Computed values

r2SCAN predicts that MgZn<sub>2</sub>TeO<sub>6</sub> (#15) has a calculated direct gap E<sub>g</sub>^dir of 2.61 eV and a calculated electronic band gap E<sub>g</sub> with SOC included of 2.42 eV. HSE06 predicts that LaHf<sub>2</sub>F<sub>11</sub> (#72) has a calculated direct gap E<sub>g</sub>^dir of 9.11 eV, a calculated electronic band gap E<sub>g</sub> with SOC included of 9.00 eV and a calculated smallest direct gap including spin–orbit coupling (SOC) of 9.10 eV. HSE06 gives KTlSc2S4 (P-6m2) a calculated direct gap E<sub>g</sub>^dir of 3.24 eV, a calculated electronic band gap E<sub>g</sub> with SOC included of 1.96 eV and a calculated smallest direct gap including spin–orbit coupling (SOC) of 3.22 eV. In the lab, In0.75Ga0.25P (P63mc) shows a band gap of 1.6 eV (nanostructure, 10 K, photoluminescence assigned to band-to-band emission). GW (G0W0@r²SCAN) gives In<sub>3</sub>GaP<sub>4</sub> (#215) a calculated direct gap E<sub>g</sub>^dir of 1.61 eV, a spectral weight of the quasiparticle peak at the VBM of 0.76, a CBM quasiparticle weight Z of 0.78, a calculated electronic band gap E<sub>g</sub> with SOC included of 1.58 eV and a calculated smallest direct gap including spin–orbit coupling (SOC) of 1.58 eV. HSE06 gives C<sub>10</sub>H<sub>8</sub>Cu<sub>3</sub>I<sub>3</sub>N<sub>2</sub>S (#2) a calculated direct gap E<sub>g</sub>^dir of 2.17 eV, a calculated electronic band gap E<sub>g</sub> with SOC included of 2.03 eV and a calculated smallest direct gap including spin–orbit coupling (SOC) of 2.09 eV. As measured, GaSb (P63mc) has a band gap of 0.84 eV (nanostructure, monochromated valence EELS onset). HSE06 predicts that 2H-GaSb has a calculated direct gap E<sub>g</sub>^dir of 0.74 eV, a calculated electronic band gap E<sub>g</sub> with SOC included of 0.48 eV and a calculated smallest direct gap including spin–orbit coupling (SOC) of 0.48 eV. HSE06 predicts that AuInCr4S8 (F-43m) has a calculated direct gap E<sub>g</sub>^dir of 0.95 eV and a calculated electronic band gap E<sub>g</sub> with SOC included of 0.91 eV. HSE06 predicts that K<sub>3</sub>TmNb<sub>2</sub>O<sub>8</sub> (#164) (remark: 4f levels left out) has a calculated direct gap E<sub>g</sub>^dir of 6.06 eV. HSE06 gives CaZnHf<sub>2</sub>N<sub>4</sub> (#63) a calculated direct gap E<sub>g</sub>^dir of 1.90 eV, a calculated electronic band gap E<sub>g</sub> with SOC included of 1.57 eV and a calculated smallest direct gap including spin–orbit coupling (SOC) of 1.91 eV. HSE06 gives Ce<sub>2</sub>Th<sub>2</sub>Te<sub>7</sub> (#8) a calculated direct gap E<sub>g</sub>^dir of 0.35 eV. r2SCAN predicts that Na<sub>2</sub>Cr<sub>2</sub>PuS<sub>6</sub> (#12) has a calculated direct gap E<sub>g</sub>^dir of 0.83 eV and a calculated electronic band gap E<sub>g</sub> with SOC included of 0.81 eV. HSE06 predicts that BaNbF6 (R-3m) has a calculated direct gap E<sub>g</sub>^dir of 2.37 eV.